First-principles data

DFT (r2SCAN) run on TlLaSe₂ [R3̄m, no. 166] finished: aa component of the lattice thermal conductivity tensor at 300 K (BTE with r2SCAN force constants) = 1.26 W/mK, lattice thermal conductivity along the b axis at 300 K (BTE, r2SCAN) = 1.26 W/mK, c-axis lattice thermal conductivity at 300 K from the Boltzmann transport equation with r2SCAN = 0.78 W/mK, Λ at κ_cum/κ_L = 0.5 (r2SCAN phonon BTE, 300 K) = 4.7 nm, κ_L (avg., isotopically pure, 300 K, r2SCAN-BTE) = 1.11 W/mK, four-phonon (4ph) share of scattering among the phonons responsible for heat transport at 300 K from the Peierls–Boltzmann equation in r2SCAN = 22.7 %
DFT (r2SCAN) run on Sc2ZrN3 [C2/m] finished: difference in reflectivity between polarization directions at a wavelength of 633 nm = 8 points, mean imaginary relative permittivity ε″ due to interband transitions in the 800–2500 nm range = 0.3, average 700–1350 nm optical absorption per particle volume for a small spherical nanoparticle in water = 33.89 μm² per μm³, average 400–700 nm optical absorption per particle volume for a small spherical nanoparticle in water = 11.1 μm² per μm³
r²SCAN+rVV10 run on wurtzite cadmium selenide [P6₃mc, no. 186] finished: cell volume per atom = 28.4 Å^3/atom [experimental value: volume = 28.05 Å³/atom (diffraction)]
Boltzmann equation in r²SCAN+rVV10 run on AgZn₂AlTe₄ [I4̄2m, no. 121] finished: coherence fraction κ_C/(κ_P + κ_C) at 300 K from r2SCAN BTE calculations = 2.07 %, ratio of maximum to minimum directional lattice thermal conductivity at 300 K from the Boltzmann transport equation with the r2SCAN functional = 1.10, smallest eigenvalue of the κ_L tensor at 300 K (r2SCAN-BTE) = 4.22 W/mK, mean relative phonon linewidth at 300 K (BTE, r2SCAN) = 1.36 %, lattice thermal conductivity (κ_xx + κ_yy + κ_zz)/3 at 300 K (r2SCAN, BTE) = 4.50 W/mK